First-principles data

We ran r2SCAN on the (211) surface of PbNiO3 (Fd-3m) and found that its surface energy is 0.02 J/m^2.
We ran r2SCAN on germanium nitride (Pbcn) and found that its mass per unit volume is 4.93 g/cc and its atomisation energy per atom is 4.48 eV/atom. Measurements on Ge3N4 (phase not stated) find a density of 5.25 g/cm³ (300 K).
We ran r2SCAN on Ba₃NiPt₅ (P3̄m1) and found that its formation enthalpy is -0.72 eV/atom.
When BaGa₃SbO₅ (P1) is calculated with r2SCAN, the mass per unit volume is 5.47 g/cc, the energy above the lowest-energy combination of other phases is 68 meV/atom and the atomisation energy per atom is 4.75 eV/atom.
When K3Cu2Cl9 (C2/c) is calculated with HSE06, the calculated VBM–CBM gap is 1.67 eV.
When Na₁₅CaIn₄O₉F₁₁ (Pm) is calculated with HSE06, the calculated E_gap with SO coupling is 1.91 eV.
We ran vdW-DF-cx on palladium selenite (P2₁/m) and found that its formation enthalpy is -0.64 eV/atom.
We ran r2SCAN on LiLa₂YHfTiO₉(11̄3) surface (P1̄) and found that its surface energy is 1.17 J/m^2.
When TiTa₂AgZnSn₂Ge (P4) is calculated with r2SCAN, the mass per unit volume is 9.83 g/cc, the energy above the lowest-energy combination of other phases is 128 meV/atom, the atomisation energy per atom is 4.55 eV/atom and the DOS(EF) is 0.42 per eV per atom.
We ran PBEsol+U+V on LiCuMn₃Te₄ (Pna2₁) (element: Mn) and found that its mean U_LR is 5.27 eV, its average metal–ligand intersite Hubbard V from linear response is 0.14 eV and its fraction of d character at the top of the valence band in PBEsol+U+V is 18 %.
When Pt₂TiGe (I4/mmm) is calculated with r2SCAN, the cell volume per atom is 15.2 Å3/atom.
We ran r2SCAN on samarium oxide (C2/m) and found that its cell volume per atom is 14.9 Å3/atom. Experimentally, it has a volume of 14.97 Å³/atom (diffraction).
We ran r2SCAN on BaMg2In2N4 (P63/mmc) and found that its cell volume per atom is 15.5 Å3/atom.
When KLaSi (Pmmn) is calculated with r2SCAN, the calculated VBM–CBM gap is 0.00 eV.
We ran HSE06 on CaBi₂O₄ (C2/m) and found that its calculated direct gap Eg^dir is 3.18 eV.
We ran r2SCAN on Fe₈Co₂Al₉Si (P4/m) and found that its total magnetic moment per atom is 0.00 Bohr magnetons per atom.